crystal, symmetry, expt., theory, volume [Å³/atom]
TiTe, #187, TiTe (P63/mmc): volume = 20.34 Å³/atom (diffraction), DFT-r2SCAN, 21.2
BaSr2Y2Cu2PtO10, #8, -, DFT-r2SCAN, 13.8
Sr2AgGe2Si, #69, -, DFT-r2SCAN, 24.8
NiPtS4, #12, -, r²SCAN+rVV10, 17.3
Ca3Cu3Al8, #12, -, DFT-r2SCAN, 18.4
Ca2MgGa2, #12, -, DFT-r2SCAN, 25.3
C11H9AuCl3N, #2, -, r²SCAN+rVV10, 12.2
La6TcI10, #2, -, r²SCAN+rVV10, 41.6
Fe2Rh3, #164, -, DFT-r2SCAN, 13.6
Cs6AgCl5, #12, -, r²SCAN+rVV10, 42.9
La2Au3Al5, #72, -, DFT-r2SCAN, 20.8
NaAgPuS3, P21/m, -, DFT-r2SCAN, 23.7
EuGdRuH6, #216, -, DFT-r2SCAN, 10.8
Ca2Pt2Al3, C2/m, -, DFT-r2SCAN, 20.2
Tl2Mn3S6, #12, -, DFT-r2SCAN, 21.8
TiH2Cl3, P63/mmc, -, r²SCAN+U+rVV10, 20.6